With PBEsol+SOC, we obtain for half-Heusler DyPtSb an average DOS within approximately ±0.4 eV of the Fermi level of 1.741 states/eV per atom, a maximum local spin moment of 4.645 μ_B and a max. abs. orbital moment on a single atom of 2.957 μ_B. Calculations on Na substituting for Rb (site 2 of 2) in Rb2ThSnS4 [P2/m] (1 in 8) with r²SCAN (remark: doubtful: the result may have an error that comes from the set-up or the analysis) yield an avg. dopant–NN distance (6 neighbors) of 3.369 angstrom. Calculations on a B dopant on a C site (B$_\text{C}$) in LaCo$_{3}$CuC [P6/mmm] (1 of 6 replaced) with r²SCAN yield an average DOS within approximately ±0.4 eV of the Fermi level of 0.772 states/eV per atom. With EAM (force field), we obtain for the (100) facet of Co$_{5}$Pt$_{4}$Ni$_{4}$ [I4/m] (slab thickness = 9.2 Å) a surface energy per unit area of 2.82 J/m^2. With rVV10, we obtain for the neutral Te vacancy (V$_\text{Te}$) (next to 2 Mo and 1 W) in W$_{2}$TiMoTe$_{8}$ [Pmm2] (supercell of 24 atoms) an average DOS within approximately ±0.4 eV of the Fermi level of 0.582 states/eV per atom. With WC, we obtain for Lu substituting for Ca in CaPtF6 [R-3] (1 in 4) an energy of substitution of -0.64 eV. Calculations on ordered Rb$_{0.5}$Li$_{0.5}$Br [P4/nmm] with HSE06 yield a volume of 31.5 Å³/atom. In experiments on Rb0.5Li0.5Br (Cmcm), the volume is 31.56 Å³/atom (diffraction). With r²SCAN, we obtain for the neutral Sb vacancy (V$_\text{Sb}$) in YPd$_{4}$Sb$_{2}$ [P4$_{2}$/mnm] (supercell of 28 atoms) an average DOS within approximately ±0.4 eV of the Fermi level of 0.491 states/eV per atom. With vdW-DF-C09, we obtain for HfPdCu [P4/mmm] (remark: doubtful: it includes the strain energy of another functional's geometry) a formation energy of -0.52 eV per atom. With r²SCAN, we obtain for Zn$_{2}$In$_{2}$O$_{5}$ [R3m] a direction-averaged hole mass m$_{h}$ (harmonic mean) of 1.928 m0. Calculations on an Ag dopant on a Ru site (Ag$_\text{Ru}$) (next to 6 Cu and 6 Ru) in Ru$_{2}$Ni$_{2}$Cu$_{3}$ [R3m] (dopant: Ag, 25%) with r²SCAN yield an average DOS within approximately ±0.4 eV of the Fermi level of 0.905 states/eV per atom. With rVV10, we obtain for a neutral H interstitial (H$_\text{i}$) in CaGe$_{3}$S$_{4}$ [Pm] (32 atoms per supercell, pure elements as reference) (remark: doubtful: the cells may differ in a second way, such as a distortion that only some of them made, so their differences needn't come from the stated change) a formation energy E$_{f}$ of 1.35 eV. With AM05, we obtain for SrCrMn2F8 [Cmmm, #65] (remark: not the ground state) a net spin moment of 1.17 Bohr magnetons per atom. Calculations on the neutral S vacancy (V$_\text{S}$) (site 4 of 7) in ordered Hf$_{0.75}$Zr$_{0.25}$S$_{1.75}$Se$_{0.25}$ [Pm] (supercell of 24 atoms) with DD-RSH-CAM (remark: doubtful: a hybrid seldom loses a moment, so this one has probably kept a false state from its start) yield a calculated maximum gap around the Fermi energy of 1.155 eV, a calculated HOMO-LUMO energy gap ΔE$_{HL}$ of 0.191 eV, a total magnetic moment per cell of 0.000 μ_B and a maximum local spin moment of 0.025 μ_B. Calculations on the (001) facet of lithium hexafluorostannate [P4$_{2}$/mnm] (slab thickness = 13.8 Å) with PET-OMat-S+D3(BJ) (machine-learned potential) yield a surface energy per unit area of 0.40 J/m^2. With LDA, we obtain for the neutral Sc vacancy (V$_\text{Sc}$) (site 3 of 5) in YSc$_{5}$AlN$_{7}$ [Cm] (supercell of 42 atoms) a maximum local spin moment of 0.388 μ_B. With HSE06, we obtain for K3NaZn2Sn2 [Pm] a calculated maximum gap around the Fermi energy of 0.459 eV and a calculated HOMO-LUMO energy gap ΔE$_{HL}$ of 0.459 eV. With r²SCAN, we obtain for MgPdF6 [R-3] a volume of 12.0 Å³/atom. In experiments on MgPdF6 (R-3), the volume is 12.06 Å³/atom (diffraction). With LDA, we obtain for a Fe dopant on a Pd site (Fe$_\text{Pd}$) in B2 PdIn (1 of 16 replaced) (remark: doubtful: it includes the strain energy of another functional's geometry) an energy of substitution of 1.77 eV. With HSE06, we obtain for a film with its surfaces parallel to the (0001) planes of Rh$_{2}$Ni$_{3}$ (slab thickness ca. 10 Å, Miller indices {111} in the underlying cubic lattice, Co substitution at the outermost Ni positions) an average DOS within approximately ±0.2 eV of the Fermi level of 0.375 states/eV per atom, a spin polarization near the Fermi level of -19.44 % and a maximum local spin moment of 2.322 μ_B. Calculations on an In dopant on a Hg site (In$_\text{Hg}$) in ordered Mg$_{0.75}$Hg$_{0.25}$Te [P$\bar{4}$3m] (1 of 4 replaced) with r²SCAN (remark: doubtful) yield a total magnetic moment per cell of 0.482 μ_B and a maximum local spin moment of 0.109 μ_B. Calculations on the (100) facet of TiVAs [P4/nmm] (slab thickness = 5.3 Å) with vdW-DF2 yield a work function of 3.79 eV. Calculations on the (100) facet of magnesium selenate [I$\bar{4}$] (slab thickness = 5.4 Å) with r²SCAN yield a surface energy per unit area of 0.43 J/m^2. With r2SCAN+SOC, we obtain for LaPtAlSi$_{2}$ [I4mm] a volume of 19.0 Å³/atom. Calculations on Y$_{2}$NO [R$\bar{3}$m] with PBEsol yield an average DOS within approximately ±0.4 eV of the Fermi level of 0.243 states/eV per atom. With PET-MAD-S 1.6 (machine-learned potential), we obtain for the (001) facet of Ti$_{2}$Pt$_{3}$ [Cmcm] (slab thickness = 9.2 Å) a surface energy per unit area of 1.57 J/m^2. Calculations on ordered MnP$_{0.25}$Sb$_{0.5}$As$_{0.25}$ [Pm] with MACE-MPA-0 (machine-learned potential) yield a volume of 16.2 Å³/atom. Calculations on a Bi dopant on a Nb site (Bi$_\text{Nb}$) (next to 5 Au and 9 Nb) in Nb$_{3}$Au$_{2}$ [I4/mmm] (1 of 15 replaced) with MACE-MPA-0 (machine-learned potential) yield an energy of substitution of 1.32 eV. With HSE06, we obtain for SnAsTe3 [P21/m] a calculated bandgap energy of 0.00 eV. With HSE06, we obtain for stannous sulfide [P2$_{1}$2$_{1}$2$_{1}$] a formation energy of -0.42 eV per atom. Experiment gives SnS (Pnma) a formation enthalpy of -100 kJ/mol (298 K). Calculations on a Cr dopant on a Mn site (Cr$_\text{Mn}$) in VMnFeCo [F$\bar{4}$3m] (1 of 8 replaced) with PBEsol (remark: doubtful) yield an average DOS within approximately ±0.4 eV of the Fermi level of 0.766 states/eV per atom, a spin polarization near the Fermi level of -4.02 %, a total magnetic moment per cell of 38.49 μ_B and a maximum local spin moment of 2.201 μ_B. Calculations on the (101) surface of Zr4NiBi2 [I4/mcm] (4.6 Å film) with HSE06 (remark: doubtful: it includes the strain energy of another functional's geometry) yield a surface energy per unit area of 1.25 J/m^2.